| Compound | Space group | Case | Theory | Result | experiment |
|---|---|---|---|---|---|
| antifluorite Ca₂Si | - | gap: HSE06, wavelength: 589, thickness: 500 | an independent-particle absorption spectrum (r2SCAN, shifted to HSE06's gap) | theoretical optical absorption edge minus bandgap 0.04 eV; optical constant n at 589 nm 2.95; birefringence at 589 nm 0.000 | Ca2Si (Pnma): refractive index 3.53 (film, transmission and reflection spectra) |
| Sr₂NiH₄ | C2/c | gap: HSE06, wavelength: 480, thickness: 500 | an independent-particle absorption spectrum (r2SCAN, shifted to HSE06's gap) | theoretical optical absorption edge minus bandgap 0.05 eV; optical constant n at 480 nm 2.67; birefringence at 480 nm 0.329 | - |